MACE-MPA-0 (machine-learned potential) gives monoclinic Pb₂Cd₂HgSe₅ (space group Cm) a volume of 34.0 Å³/atom.
OFR2 gives hexagonal CrMoP₂ (space group P6̄m2) (P6̄m2 ordering, 19% unlike pairs) (remark: doubtful: it includes the strain energy of another functional's geometry) an energy of formation of -0.54 eV/atom.
DFT-PBEsol gives LaAu2Hg2 (space group I4/mmm) a lowest optical phonon at the zone centre (negative if imaginary) of 42.50 cm⁻¹.
rev-vdW-DF2 predicts that trigonal In₂CuGeO₅ (space group P3m1) has an energy of formation of -1.14 eV/atom.
DFT-r2SCAN gives trigonal Pd₂Cu₇Sn₃ (space group P3m1) a density of states within about 0.4 eV of the Fermi level of 0.250 states/eV per atom.
Experiment gives unstrained NiS (hexagonal NiAs-type, low-temperature phase, P63/mmc) a band gap of 0.15 eV (single crystal, optical reflectivity). DFT-PBEsol predicts that hexagonal nickel(II) sulfide (biaxial ε∥ = -2.25%, (0001) plane) has a calculated band gap of 0.00 eV.
MS-B86bl predicts that tetragonal Sr₂TaO₄ (space group I4/mmm) (uniaxially strained by +1.5% along [100]) has a volume of 15.1 Å³/atom.
MS0 gives tetragonal tungsten digermanide (space group I4/mmm) (biaxial ε∥ = +3.6%, (001) plane) a volume of 15.7 Å³/atom.